Calculated properties

According to HSE06, TiPtAl (P6_3/mmc) ([11-20] axis strained uniaxially by +2.4%) has an atomic volume of 15.3 Å3/atom.

At the LDA level, IrAl2 (Immm) shows a minimum optical phonon frequency ω_min at the Γ point (imaginary modes negative) of 174.8 1/cm.

According to r²SCAN, SrCuAsF (P4/nmm) (shear strain of +2.25% between the [100] and [001] directions) (remark: without LO-TO splitting) has an ω_max(Γ) of 295 1/cm.

According to LDA, MgAl2Te4 (I-4) has a direction-averaged hole mass mh (harmonic mean) of 0.369 mₑ.

According to TM, VAlC2 (P3m1) has an electronic density of states near the Fermi level (within about 0.2 eV) of 0.347 states/eV per atom and an average vF of 3.395 10⁵ m/s.

At the r²SCAN level, HfZr2TiO8 (P-42m) (-1% biaxial strain in the (100) plane) shows a c of 5.012 angstrom, a theoretical density of 6.933 g/cm³, a mean nearest-neighbour distance of 1.985 angstrom, a shortest Zr–neighbor distance in the first coordination shell of 2.083 angstrom, a longest Zr–neighbour distance in the first coordination sphere of 2.336 angstrom and a strain component in the direction normal to (100) of 0.799 %.

According to r²SCAN, Si6CSn2Ge3 (C2) has an a of 12.14 angstrom, a length of lattice vector b of 5.497 angstrom, a c of 7.793 angstrom, a theoretical density of 4.260 g/cm³, a mean nearest-neighbour distance of 2.226 angstrom and a conventional unit cell angle β of 107.7 °.

According to HISS, Ga4AlInAs2Sb4 (C2) has a direction-averaged hole mass mh (harmonic mean) of 0.135 mₑ and a Ga2AlAsSb2–Ga2InAsSb2 mixing energy (Imm2 endmembers as reference) of -0.287 meV atom⁻¹.

According to MACE-MPA-0 (machine-learned potential), Rb2Li2SiO4 (C2/m) has an atomic volume of 12.5 Å3/atom.

According to r²SCAN, gallium nitride (R3m) (at 2.5 GPa) has a calculated band gap of 2.32 eV. Experimentally, GaN (P63mc) at ambient pressure has a band gap of 3.39 eV (300 K).

At the HSE06 level, Cu2Ge4Sb5As (Cm) shows an enthalpy of formation of 0.03 eV atom⁻¹.

At the OFR2 level, Ti3Ru4Cu (R-3m) (remark: doubtful: it includes the strain energy of another functional's geometry) shows an enthalpy of formation of -0.49 eV atom⁻¹.

According to HSE06+D3(BJ), InAl2S3 (C2/m) has an enthalpy of formation of -0.89 eV atom⁻¹.

At the MN12-L level, TaIrGe (F-43m) shows a direction-averaged hole mass mh (harmonic mean) of 0.622 mₑ.

According to PBEsol, MoRu (Pmma) (on the lattice of MoPt) has a mean nearest-neighbour distance of 2.716 angstrom and a mean distance d_avg of the 12 nearest atoms from the Ru site of 2.764 angstrom.

According to r²SCAN, La6Sb2Se3S (C2) has a mean distance d_avg of the 6 nearest atoms from the Sb site of 3.165 angstrom.

According to r²SCAN, cotunnite hafnia has a longest Hf–neighbour distance in the first coordination sphere of 2.559 angstrom.

According to PET-OMAD-S (machine-learned potential), Zr2AgIn (Cmmm) has a B0 of 101 GPa.

According to PBEsol, Fr3HF2 (P-3m1) has an atomic volume of 29.5 Å3/atom.

According to PBEsol, CsRb4Cl5 (Immm) has an orientationally averaged electronic relative permittivity εr,∞ of 2.416 and a polarization-averaged long-wavelength refractive index of 1.554.

According to optPBE-vdW, Ca4SnPbTe6 (C2/m) has an enthalpy of formation of -1.27 eV atom⁻¹.

According to HSE06, Sc2HfIr2 (P-3m1) has an atomic volume of 19.7 Å3/atom.

According to r²SCAN, LiMoOsAl (F-43m) ((001) plane strained biaxially by +1.2%) has a minimum optical phonon frequency ω_min at the Γ point (imaginary modes negative) of 176.8 1/cm.

At the LDA level, Cs2TaOBr3Cl2 (Fmm2) shows an orientationally averaged electronic relative permittivity εr,∞ of 3.143 and a polarization-averaged long-wavelength refractive index of 1.773.

According to PBEsol, Dy2CN2O2 (P-3m1) has a theoretical density of 6.886 g/cm³, a mean nearest-neighbour distance of 1.795 angstrom, an a of 3.693 angstrom, a c of 8.105 angstrom and a mean distance d_avg of the 7 nearest atoms from the Dy site of 2.363 angstrom. When Dy2CN2O2 (P-3m1) is measured, a = 3.727 Å (powder X-ray diffraction).

According to r2SCAN+D3(BJ), Sr2H4SeS3 (Cm) ([001] axis strained uniaxially by -2%) has an atomic volume of 22.2 Å3/atom.

According to PET-OMAD-S (machine-learned potential), Al5PAsSb3 (Imm2) (at 1 GPa) has an atomic volume of 25.5 Å3/atom.

According to r²SCAN, Ag2B (P6_3/mmc) has an atomic volume of 14.3 Å3/atom.

According to PET-OMAD-S (machine-learned potential), YAu2Si2 (I4/mmm) has a polycrystalline shear modulus in the Voigt-Reuss-Hill approximation of 45.38 GPa, a Young's modulus (Voigt–Reuss–Hill average) of 121.2 GPa, an elastic modulus C11 of 180.1 GPa, an elastic modulus C12 of 70.39 GPa, an elastic modulus C13 of 103.1 GPa and an elastic modulus C33 of 199.9 GPa.

According to optPBE-vdW, VMn3Sn2C2 (P3m1) has an atomic volume of 13.1 Å3/atom.

At the HISS level, ε-Ag3Sn ([010] axis strained uniaxially by -1.5%) (remark: doubtful) shows an electronic density of states near the Fermi level (within about 0.2 eV) of 0.208 states/eV per atom.

According to PET-OMAD-S (machine-learned potential), Lu4CS3 (I4/mmm) has an atomic volume of 18.1 Å3/atom.